Computed values

| crystal | symmetry | system | experiment | theory | remark | result |
|---|---|---|---|---|---|---|
| HfSn2S5Se | - | atomically thin sheet | - | DFT-PBEsol | - | computed energy band gap 0.52 eV |
| rhombohedral gallium sulfide Ga2S3 | R-3c | +3.6% biaxial strain in the (0001) plane | - | DFT-PBE | - | (0001) out-of-plane strain -2.176 % |
| rhombohedral zinc chloride ZnCl2 | R-3m | - | - | rVV10 | - | maximum zone-centre phonon frequency ω_max of the modelled cell 250.6 cm^-1 |
| orthorhombic V-W compound VW3 | Cmmm | - | - | optB88-vdW | - | volume per atom 15.5 A^3/atom |
| wurtzite GeC | P63mc | started as wurtzite | - | GFN1-xTB (tight binding) | - | ΔE (vs. R3m phase) 6.38 meV per atom |
| trigonal Nb2S3Te | P-3m1 | - | - | PBE+D3(BJ) | doubtful | N(E) within ~0.4 eV of EF 0.741 states/eV per atom |
| cubic CaSO4 | F-43m | - | CaSO4 (Cmcm): formation enthalpy -1434 kJ/mol (high-temperature oxide melt solution calorimetry) | DFT (r2SCAN) | doubtful: it includes the strain energy of another functional's geometry | formation energy -2.26 eV per atom |
| rhombohedral sodium iron bismuth oxide NaFe4BiO8 | R3m | - | - | DFT-PBE | not the ground state | max. atomic spin moment ms 3.683 μB; N(E) within ~0.4 eV of EF 0.629 states/eV per atom; degree of spin polarisation around EF -42.93 % |